DFT results

Ba$_{2}$BiTaO$_{6}$ [I4/m] by r2SCAN meta-GGA → volume 15.8 Å³/atom
Li$_{5}$S$_{2}$Cl [Imm2] by r2SCAN meta-GGA → volume 16.4 Å³/atom
KTa$_{3}$Te$_{6}$ [R$\bar{3}$] by optB86b-vdW → volume 32.1 Å³/atom
Ca$_{2}$As [I4/mmm] by DFT (PBE) → volume 27.6 Å³/atom
ThBe$_{2}$C$_{2}$ [P$\bar{3}$m1] by HSE06+D3 → volume 11.5 Å³/atom
ZnAlSbTe [Pmn2$_{1}$] by r²SCAN+rVV10 → volume 28.7 Å³/atom
Ba$_{2}$IrPtBr [P$\bar{6}$m2] by DFT-LDA → volume 28.8 Å³/atom
NaLaNb$_{4}$O$_{12}$ [P2] by r2SCAN meta-GGA → volume 13.4 Å³/atom
Tm2Zn17 [R-3m] by r2SCAN meta-GGA → volume 15.2 Å³/atom; vs expt.: volume 15.91 Å³/atom (diffraction)
BaIn$_{2}$Se [P4/mmm] by r²SCAN+rVV10 → volume 31.8 Å³/atom
Sr$_{4}$LaRh$_{6}$P$_{6}$ [Im$\bar{3}$m] by r2SCAN meta-GGA → volume 18.8 Å³/atom
laitakarite (Bi$_{4}$Se$_{3}$) by r²SCAN+rVV10 → volume 30.6 Å³/atom; vs expt.: volume 30.08 Å³/atom (diffraction)
LaTiN$_{2}$ [R$\bar{3}$m] by r²SCAN+rVV10 → volume 12.9 Å³/atom
HgAlS2 [P21/c] by r²SCAN+rVV10 → volume 22.7 Å³/atom
Mg2Al [P-62m] by r2SCAN meta-GGA → volume 20.3 Å³/atom
TlPo [Fm$\bar{3}$m] by r2SCAN meta-GGA → volume 35.0 Å³/atom
vanadia [Fdd2] by r2SCAN meta-GGA → volume 18.2 Å³/atom; vs expt.: V2O5 (Pmmn): volume 12.80 Å³/atom (292 K, diffraction)
Sc$_{2}$WO$_{6}$ [Pnma] by r2SCAN meta-GGA → volume 11.9 Å³/atom
As$_{2}$SO$_{6}$ [C2] by r²SCAN+D4 → volume 14.1 Å³/atom; vs expt.: As2SO6 (P21212): volume 14.12 Å³/atom (diffraction)
Rh$_{4}$Ge$_{3}$Te$_{5}$ [R3] by r2SCAN meta-GGA → volume 20.6 Å³/atom
HfTiMo$_{2}$ [Fm$\bar{3}$m] by r2SCAN meta-GGA → volume 16.9 Å³/atom
Na$_{4}$Pd$_{3}$ [P6/mmm] by r2SCAN meta-GGA → volume 19.8 Å³/atom
MgIrSb [F$\bar{4}$3m] by r2SCAN meta-GGA → volume 20.0 Å³/atom
NaBH$_{3}$ [C2/m] by DFT (PBEsol) → volume 9.5 Å³/atom
SbTeI [C2/m] by vdW-DF3-opt2 → volume 35.1 Å³/atom; vs expt.: volume 34.63 Å³/atom (diffraction)
KNa$_{7}$Be$_{4}$I$_{16}$ [Pm] by r²SCAN+rVV10 → volume 33.6 Å³/atom
BaCuBiSb [I4/mmm] by r2SCAN meta-GGA → volume 30.2 Å³/atom
La3MgCl3 [Pm-3m] by r²SCAN+rVV10 → volume 31.4 Å³/atom
LaFe$_{2}$P$_{2}$ [I4/mmm] by DFT (PBEsol) → volume 15.3 Å³/atom
cobalt diarsenide [P2$_{1}$/c] by r2SCAN meta-GGA → volume 15.3 Å³/atom; vs expt.: volume 15.42 Å³/atom (diffraction)
tetragonal antiperovskite lithium hydroxychloride by vdW-DF-cx → volume 11.5 Å³/atom
AcZn$_{3}$N$_{3}$ [R$\bar{3}$] by HSE06 hybrid DFT → volume 14.4 Å³/atom